Calculated properties

* TmAu2 in I4/mmm: PBE density 15.18 g/cm³, energy above competing phases -89 meV/atom, states at Fermi level 0.34 per eV per atom
* Ni5SiSe2 in #139: r²SCAN+rVV10 energy of formation -0.4 eV per atom
* Cs3Au3Sb2 in #166: PBE net moment 0.0 μB per atom
* RbCuZrS3 in #63: r2SCAN density 4.09 g/cm³, energy above competing phases -109 meV/atom, cohesive energy 4.69 eV/atom
* Ta5RuB4 in Pmm2: PBE density 14.14 g/cm³, energy above competing phases 33 meV/atom, cohesive energy 7.93 eV/atom, states at Fermi level 0.60 per eV per atom
* layered LiFeO2 in #166: r²SCAN+U energy of formation -1.9 eV per atom [measured: LiFeO2 (alloy, Fm-3m): formation enthalpy -750.7 kJ/mol (solution calorimetry)]
* HgSnF8 in #2: optB86b-vdW energy of formation -1.7 eV per atom
* La3Cr2Ta2O12 in P1: PBE volume 13 Å³ per atom
* Mn2Cl5 in #9: r²SCAN+U+rVV10 calculated band gap 0.6 eV
* KOH in R3m: HSE06 calculated least direct gap 5.38 eV
* quadruple perovskite HoCu3Fe4O12: r²SCAN linear response, Monte Carlo Néel temperature by linear response 613 K
* LiSbF4 in #88: r²SCAN+rVV10 volume 12 Å³ per atom
* CdI2-type PtO2: r²SCAN+rVV10 density 11.10 g/cm³, cohesive energy 4.54 eV/atom [measured: density 10.2 g/cm³]
* RbLiLu2O4 in #38: r²SCANh calculated least direct gap 4.61 eV, density 6.80 g/cm³
* Sc6CoBi2 in #189: r2SCAN volume 23 Å³ per atom
* YCo2NiB2 in #65, spin-unpolarized: r2SCAN energy of formation -0.4 eV per atom
* Sr2MgP2 in #36: HSE06 energy of formation -1.2 eV per atom
* Nb2VRe in #225: r2SCAN density 11.00 g/cm³, cohesive energy 6.49 eV/atom, states at Fermi level 0.77 per eV per atom
* Cs3YF6 in #148: HSE06 calculated band gap 8.2 eV
* Fe2HfBr10 in #12, element: Fe: PBEsol+U+V mean U by linear response 5.17 eV, mean V to the ligands by linear response 0.11 eV, d share of the valence-band top by PBEsol+U+V 0.0 %
* NiC4N3 in #69: r²SCAN+rVV10 density 2.37 g/cm³, energy above competing phases 502 meV/atom, cohesive energy 5.78 eV/atom
* Fe2TiO5 in #63: PBE density 4.30 g/cm³, energy above competing phases 44 meV/atom, cohesive energy 5.74 eV/atom [measured: density 4.39 g/cm³ (pseudobrookite, mineral specific gravity)]
* ZrNbF6 in #225: PBE bulk modulus 77 GPa
* NaNb3Se6 in #189: r²SCAN+rVV10 density 5.05 g/cm³, energy above competing phases 34 meV/atom, cohesive energy 4.84 eV/atom, states at Fermi level 0.55 per eV per atom